As measured, SrSi2 (P4332) has a volume of 23.26 Å³/atom (diffraction). PBEsol gives rhombohedral SrSi2 (R-3m) a cell volume per atom of 23.5 Å^3/atom. PBEsol predicts that triclinic Si2As3PO14 (P1) (under biaxial strain of +1% in the (001) plane) has a calculated band-gap energy of 2.58 eV. PBE+D3(BJ) gives monoclinic Pb3Ge8C (Pm) a calculated band-gap energy of 0.00 eV. Experimentally, unstrained AlP (F-43m) has a smallest direct gap of 3.62 eV. r2SCAN predicts that cubic AlP (uniaxially strained by +3.6% along [110], zero transverse strain) has a calculated direct gap E_g,dir of 3.399 eV. PBEsol predicts that monoclinic ordered Ge0.5625Si0.4375 (Pm) (under biaxial strain of -2.4% in the (100) plane) has a distance from silicon to the furthest atom in its first coordination sphere of 2.384 Å and a strain perpendicular to the (100) plane of 1.370 %. PBE predicts that rhombohedral HfZrCSe (R3m) (remark: doubtful: it includes the strain energy of another functional's geometry) has an E_f of -1.15 eV atom⁻¹. RPBE predicts that trigonal MoRe (P3m1) (at 8 GPa) has a density of states N(E) averaged over approximately E_F ± 0.2 eV of 1.107 states/eV per atom and a mean Fermi velocity ⟨v_F⟩ of 3.781 10⁵ m/s. PBE+U predicts that monoclinic CsRb2FeO3 (C2/m) has an E_f of -1.58 eV atom⁻¹. In experiments on unstrained NaHF2 (R-3m), the volume is 11.98 Å³/atom (diffraction). MACE-MPA-0 (machine-learned potential) gives rhombohedral NaHF2 (R-3m) (-1.2% axial strain in the [0001] direction) a cell volume per atom of 12.6 Å^3/atom. When unstrained BP (F-43m) is measured, the band gap is 2.1 eV. GW (G0W0 from PBE) gives zinc blende BP (-1% axial strain in the [111] direction) a calculated band-gap energy of 1.83 eV. PBE predicts that monoclinic ordered Ge0.25Si0.75O2 (C2/m) (under biaxial strain of +3% in the (100) plane) has an a-axis length of 8.357 Å, a lattice parameter b of 5.665 Å, a c-axis lattice parameter of 4.428 Å, a crystallographic density D_x of 4.513 g/cm^3, an average nearest-neighbor distance of 1.820 Å and a shortest center-to-vertex distance in the Si coordination polyhedron of 1.800 Å. In the lab, unstrained LiV2O4 (Fd-3m) shows a volume of 10.00 Å³/atom (295 K, diffraction). PBE gives monoclinic LiV2O4 (P21/m) (-4.5% axial strain in the [001] direction) a cell volume per atom of 10.6 Å^3/atom.